Simulation summary

| formula | symmetry | case | lab value | method | remark | result |
|---|---|---|---|---|---|---|
| ZrRuTe (zirconium ruthenium telluride) | No. 216 | - | - | PET-OMat-S (machine-learned potential) | without LO-TO splitting | highest phonon wavenumber at q = 0 (without LO–TO splitting) 204 1/cm |
| HS2Sb | No. 12 | - | - | BEEF-vdW | - | lowest optical phonon frequency at Γ (imaginary shown as negative) -47.69 1/cm |
| FeCo4Mn | P6/mmm | - | - | PBEsol | doubtful | density of states within about 0.2 eV of the Fermi energy 1.016 states/eV per atom; DOS spin polarization near EF -32.54 %; maximum site-projected spin moment 2.773 μ_B |
| intermetallic Co2PdPt5 | No. 139 | +2.4% strain along the [001] axis, no transverse cell relaxation | - | r2SCAN+rVV10 | - | net magnetic moment μ 0.77 μB per atom |
| Ag3O2 (silver oxide) | No. 166 | - | - | PBEsol | - | density of states within about 0.4 eV of the Fermi energy 0.535 states/eV per atom; highest Γ-point phonon frequency of the simulation cell 561.3 1/cm |
| intermetallic Mg2ScPd2 | No. 12 | - | - | LDA | - | formation energy per atom -0.63 eV atom⁻¹ |
| L12 Pd3Ti | - | +3% uniaxial deformation along [111] | - | AM05 | without LO-TO splitting | highest phonon wavenumber at q = 0 (without LO–TO splitting) 229 1/cm |
| spinel CdIn2O4 | Fd-3m | - | - | DSH | - | computed band gap 3.53 eV |
| zincblende AlP | No. 216 | - | smallest direct gap = 3.6 eV (cubic, 4.2 K, at Γ point) | PBEsol | - | computed minimum direct band gap 3.153 eV |
| intermetallic LaYInGa | No. 99 | - | - | r2SCAN | - | basal-plane ρe-ph at 300 K 46.24 micro-ohm cm; phonon-limited resistivity along the c axis at 300 K 67.70 micro-ohm cm; λ 0.472; mean free path of electrons at 300 K 4.654 nm |
| SrCu2Te2 (strontium copper telluride) | No. 139 | +2.4% uniaxial deformation along [100] | - | rev-vdW-DF2 | - | atomic volume 25.2 Å^3/atom |
| intermetallic Ti3Pt2Al | No. 123 | - | - | PET-OMat-S (machine-learned potential) | - | atomic volume 15.8 Å^3/atom |
| Hg2MgSeTe3Zn | No. 25 | - | - | PBEsol | - | lowest optical phonon frequency at Γ (imaginary shown as negative) 22.91 1/cm |
| Ca2PdPtN2 | Pmmm | - | - | PBEsol | without LO-TO splitting | highest phonon wavenumber at q = 0 (without LO–TO splitting) 926 1/cm |
| cubic Hf3N4 | I-43d | +3% uniaxial strain along [110] | unstrained Hf3N4 (cubic (c-Hf3N4), I-43d): density = 13.06 g/cm³ | r2SCAN | - | ρ_calc 12.83 g/cm^3; mean nearest-neighbour distance 2.168 Å; shortest Hf nearest-neighbour distance 2.161 Å; d_max from Hf to its first coordination shell 2.641 Å; average strain perpendicular to the loading direction -0.757 % |
| MnP-type PW | No. 62 | (010) biaxial strain, ε = -1% | unstrained PW (Pnma): volume = 14.39 Å³/atom (diffraction) | HSE06 | - | atomic volume 14.2 Å^3/atom |
| Hf2N (hafnium nitride) | No. 58 | - | - | OFR2 | - | density of states within about 0.2 eV of the Fermi energy 0.416 states/eV per atom |
| intermetallic MgPd2Ga | No. 123 | - | - | r2SCAN | doubtful: it relaxed to a cell whose proportions differ from the given one's by over 8% | lowest optical phonon frequency at Γ (imaginary shown as negative) 91.00 1/cm |
| Ba4N2BrI | R-3m | - | - | PBEsol | - | elastic stiffness coefficient c13 28.20 GPa; elastic stiffness coefficient c33 79.41 GPa; elastic stiffness coefficient c44 21.52 GPa; ν (Hill average) 0.309; longitudinal wave speed cL in a polycrystal 3.449 km/s; transverse acoustic velocity vT in polycrystalline form 1.814 km/s |
| Bi2O2Se | No. 71 | fixed Bi2O2S cell | - | HSE06 | - | computed band gap 1.03 eV |
| intermetallic InGaBi2 | No. 156 | - | - | PET-OMAD-S (machine-learned potential) | metallic, and in good metals electrons carry most of the heat; the lattice part leaves out scattering by electrons, so may be too high | lowest optical phonon frequency at Γ (imaginary shown as negative) 22.33 1/cm; average lattice thermal conductivity at 300 K 2.491 W/m·K; lattice thermal conductivity perpendicular to the c axis at 300 K 2.398 W/m·K; lattice thermal conductivity κL along c at 300 K 2.678 W/m·K; isotopically pure lattice thermal conductivity κ_pure at 300 K, averaged over x, y and z 2.494 W/m·K |
| MgHg3Se3Te | P3m1 | - | - | AM05 | without LO-TO splitting | highest phonon wavenumber at q = 0 (without LO–TO splitting) 276 1/cm |
| intermetallic VCo3Ga2 | No. 123 | - | - | r2SCAN | without LO-TO splitting | highest phonon wavenumber at q = 0 (without LO–TO splitting) 309 1/cm |
| F5N2P | No. 1 | - | - | HSE06+D3(BJ) | - | atomic volume 17.2 Å^3/atom |
| ScAlN2 (scandium aluminum nitride) | No. 115 | (001) biaxial strain, ε = -2% | - | evGW0@r2SCAN | doubtful: the pseudopotential, basis or grid may have caused an error | computed minimum direct band gap 4.610 eV |
| intermetallic RuCoAl | No. 63 | (001) biaxial strain, ε = -1.6% | - | PBEsol+DMFT | - | long-time d-shell moment in the paramagnet (maximum over sites) 1.010 μ_B; maximum short-time (τ = 0) d-shell moment 1.675 μ_B; QP mass enhancement 2.317 |
| CdHg3O4 (cadmium mercury oxide) | No. 6 | - | - | r2SCAN+D3(BJ) | doubtful | mean nearest-neighbour distance 2.051 Å; shortest O nearest-neighbour distance 2.012 Å; d_max from O to its first coordination shell 2.155 Å |
| MgLa2TiO6 | C2/m | - | MgLa2TiO6 (P21/c): volume = 12.10 Å³/atom (diffraction) | CHGNet 0.3.0+D3(BJ) (machine-learned potential) | - | atomic volume 12.1 Å^3/atom |
| Ba4BrHN2 | No. 166 | (0001) biaxial strain, ε = +1.5% | - | PBEsol | without LO-TO splitting | highest phonon wavenumber at q = 0 (without LO–TO splitting) 700 1/cm |
| intermetallic Ti3MoIn2 | No. 123 | - | - | r2SCAN | - | density of states within about 0.2 eV of the Fermi energy 0.572 states/eV per atom; direction-averaged Drude plasma frequency 2.287 eV; ab-plane unscreened plasma frequency 2.557 eV; ρ0λ averaged over transport directions 25.74 10⁻¹⁶ Ω m²; resistivity–mean free path product in the basal plane 23.81 10⁻¹⁶ Ω m² |
| intermetallic Ti2AgAl3 | No. 65 | (010) biaxial strain, ε = +0.75% | - | EAM (force field) | doubtful: it relaxed to a cell whose proportions differ from the given one's by over 8% | lowest optical phonon frequency at Γ (imaginary shown as negative) 99.29 1/cm |
| delafossite AgInO2 | No. 166 | +1.2% uniaxial deformation along [1-100] | unstrained AgInO2 (3-layer polytype, R-3m): highest zone-centre phonon = 614 cm⁻¹ (powder, Raman) | HSEsol | without LO-TO splitting | highest phonon wavenumber at q = 0 (without LO–TO splitting) 636 1/cm |